Task: estimate the HSE06 result for O replacing N in KTaN2 (I-42d) (1 in 16).
Answer: theoretical largest spacing between adjacent energy levels near the Fermi level 3.515 eV and theoretical ε(lowest unoccupied) − ε(highest occupied) 0.000 eV
When undoped KTaN2 (Pbca) is measured, the band gap is 2.5 eV (powder, diffuse reflectance).

Task: estimate the PBEsol result for a (010)-oriented surface of Na2CrF4 (P2_1/c) (9.4 Å film).
Answer: magnetization M 0.6 μB per atom

Task: estimate the BLYP result for a (101)-oriented surface of RhAuIn4 (P4/mmm) (3.7 Å film) (remark: doubtful: it includes the strain energy of another functional's geometry).
Answer: surface energy 0.4 J m⁻²

Task: estimate the PBEsol result for CsAuSe2S (C2/c).
Answer: V/N 30 Å³/atom